1. C26H16 in P-1, at 1 GPa: r2SCAN+D3(BJ) volume 8.3 Å3/atom; vs experiment: C26H16 (P-1) at ambient pressure: volume 9.28 Å³/atom (123 K, diffraction)
2. Al<sub>4</sub>PtNiIr<sub>4</sub>Mn<sub>2</sub>Ti<sub>4</sub> in I-42m: MACE-MPA-0 (machine-learned potential) G<sub>VRH</sub> 60.66 GPa, VRH Young's modulus 163.4 GPa, elastic stiffness c11 277.8 GPa, elastic stiffness c12 140.4 GPa, elastic stiffness c13 169.5 GPa, elastic stiffness c33 167.9 GPa